Calculated properties

We ran HISS on Cs2HgI [Cmcm] and found that its volume is 58.3 Å³/atom. We ran HSE06 on MoTiN [P4/nmm] (constrained to the HfMoN lattice) (remark: without LO-TO splitting) and found that its highest zone-center phonon is 529 cm-1. When orthorhombic vanadia [Pmmn] is calculated with r2SCAN (remark: doubtful: two programs disagree under PBEsol), the lattice constant b is 11.52 Å, the lattice constant c is 4.374 Å and the shortest distance from V to its first shell of neighbours is 1.573 Å. Experimentally, it has a = 3.564, b = 11.512, c = 4.368 Å (292 K, diffraction, on the paper's own axes). We ran r2SCAN+rVV10 on In3Ni3Rh3ScY2 [Imm2] (under biaxial strain of +0.5% in the (010) plane) and found that its volume is 16.9 Å³/atom.